Task: estimate the HSE06 (partly with r2SCAN force constants) + T-matrix and Boltzmann transport result for Mg_Ga in IGZO in R3m, no. 160 (ordered host, 1×10²⁰ defects per cm³ in charge state -1, excluding free-carrier scattering) (remark: the same calculation in r2SCAN missed its lab check on dopants that give free carriers; the real, disordered material conducts heat much less well).
Answer: mean phonon-defect scattering rate from the mass change alone (0.5 THz) 0.0022 ns⁻¹, mean phonon-defect scattering rate from the mass change alone (1 THz) 0.034 ns⁻¹, mean phonon-defect scattering rate from the mass change alone (1.5 THz) 0.17 ns⁻¹, mean phonon-defect scattering rate from the mass change alone (2 THz) 0.47 ns⁻¹, mean phonon-defect scattering rate from the mass change alone (3 THz) 0.70 ns⁻¹ and mean phonon-defect scattering rate from the mass change alone (4 THz) 3.0 ns⁻¹

Q: What does r2SCAN+rVV10//rev-vdW-DF2 give for the reaction CCHCH(O)CCC* → CCCCHO* + CHC* on Ru(10-11) (remark: the same calculation in rev-vdW-DF2 missed its lab check)?
A: The activation barrier from the adsorbed reactant is 0.73 eV.

Task: estimate the ωB97M-V//ωB97X-D3(BJ) result for the gas-phase dissociation Sn(NEtMe)4⁻ → Sn(NEtMe)3 + NEtMe⁻ (remark: not checked against measurements).
Answer: dissociation energy at 0 K 2.23 eV

Q: What does rev-vdW-DF2 give for a titanium disilicide(010) slab in Fddd, no. 70 (outer planes as cut: Si/Si/Ti/Si at depths of 0.0/0.6/1.4/2.1 Å, axes: 4.8 × 8.3 × 8.5 Å) (remark: not checked against measurements)?
A: The work function is 4.6 eV.
As measured, TiSi2 (Fddd) has a work function of 4.53 eV (photoemission in ultrahigh vacuum).

Task: estimate the transition-state theory on rev-vdW-DF2//r2SCAN+rVV10 result for trimethylindium adsorbed on a full inhibitor layer of aniline (bound by aniline → C6H6N* + ½ H2; 2.6 per nm²) on bare Mo(110) slab (slab cell with a surface area of 1.54 nm²) (remark: not checked against measurements; its electronic state is in doubt; with estimated vibrations).
Answer: Arrhenius activation energy of molecular desorption (250 °C) 0.55 eV, log10 of the rate constant of molecular desorption in s⁻¹ (150 °C) 9.7, log10 of the rate constant of molecular desorption in s⁻¹ (250 °C) 11.0 and log10 of the rate constant of molecular desorption in s⁻¹ (350 °C) 11.9

Q: What does a collision-limit estimate on ωB97M(2)//PBE0-D3(BJ) give for the gas-phase reaction Mn(C5Me5)2 → Mn(C5Me5) + C5Me5 (remark: not checked against measurements; the functionals disagree widely; far from the other functionals)?
A: The log10 of an upper bound on the high-pressure rate constant in s⁻¹ (200 °C) is -25.6, the log10 of an upper bound on the high-pressure rate constant in s⁻¹ (300 °C) is -17.2 and the log10 of an upper bound on the high-pressure rate constant in s⁻¹ (400 °C) is -11.4.

Q: What does HSE06-D3(BJ)//r2SCAN+rVV10 with a CCSD(T) cluster correction give for the reaction O-Sn(NMe2)3* + H → O-Sn(NMe2)2* + HNMe2 (ligand's removal by a hydrogen atom; following O-H* + Sn(NMe2)4 → O-Sn(NMe2)3* + HNMe2; the grafted Sn is bonded to one O of the surface) on α-cristobalite SiO2(101) with 4.9 single silanols per nm² (1.63 nm² cell) (remark: not checked against measurements; a barrierless path may exist; a lower path may exist)?
A: The transition-state energy (relative to the separated reactants) is 0.12 eV and the reverse barrier (from the adsorbed products) is 2.53 eV.

Task: estimate the r2SCAN ΔSCF on r2SCAN+rVV10 geometries result for a C atom (in C6H15InN; bonded to 2 H, N and C) of reacted (3-dimethylaminopropyl)dimethylindium (split into C6H15InN (on Cu) and CH3 (on Cu)) on Cu(111) (clean surface) (areal coverage of 1.14 per square nanometer) (remark: its lab check passed, but had no case like this; other products may be lower).
Answer: core-level C 1s binding energy (from the Fermi level, calibrated to one measured line) 285.71 eV